DFT results

According to vdW-DF-cx, monoclinic NaB3O5 [P21/c, No. 14] has a V/N of 11.2 Å³ per atom. Experimentally, it has a volume of 11.12 Å³/atom (diffraction). According to r2SCAN meta-GGA, orthorhombic IrSe2 (iridium selenide) [Pnma, No. 62] has a V/N of 19.8 Å³ per atom. Experimentally, IrSe2 (Pnma) has a volume of 19.35 Å³/atom (diffraction). At the optB88-vdW level, α-Cd3As2 [I41/acd, No. 142] shows a V/N of 26.6 Å³ per atom. Experimentally, Cd3As2 (I41/acd) has a volume of 25.36 Å³/atom (100 K, diffraction). According to r2SCAN-L, galena (PbS) [Fm-3m, No. 225] has a V/N of 26.8 Å³ per atom. When it is measured, the volume is 26.06 Å³/atom (250 K, diffraction). At the PBE+D3 level, aragonite CaCO3 shows a V/N of 11.3 Å³ per atom. As measured, it has a volume of 11.35 Å³/atom (diffraction). According to BEEF-vdW, helvine (Be3Mn4Si3O12S) has a V/N of 12.7 Å³ per atom. Experimentally, it has a volume of 12.14 Å³/atom (diffraction). According to RPBE, cubic Fe2GeO4 [Fd-3m, No. 227] has a V/N of 11.1 Å³ per atom. In experiments on it, the volume is 10.63 Å³/atom (diffraction). According to HSE06 hybrid DFT, alpha-VIr [Cmmm] has a V/N of 13.6 Å³ per atom. Experiment gives it a volume of 13.67 Å³/atom (diffraction). According to RPBE, triclinic CuSO4·5H2O [P-1, No. 2] (remark: it relaxed far from the starting structure) has a V/N of 11.3 Å³ per atom. When it is measured, the volume is 8.54 Å³/atom (100 K, diffraction). At the OFR2 level, monoclinic Hg3Se2Br2 [C2/m, No. 12] shows a V/N of 28.9 Å³ per atom. In the lab, it shows a volume of 28.79 Å³/atom (diffraction). At the DFT (PBEsol) level, body-centered tetragonal In shows a V/N of 25.6 Å³ per atom. In experiments on In (I4/mmm), the volume is 25.49 Å³/atom (diffraction). At the PBEsol, at 300 K with vibrations, on the crystal relaxed again in that level, rock-salt RbI [Fm-3m] shows a V/N of 50.4 Å³ per atom. As measured, RbI (Fm-3m) has a volume of 49.47 Å³/atom (diffraction).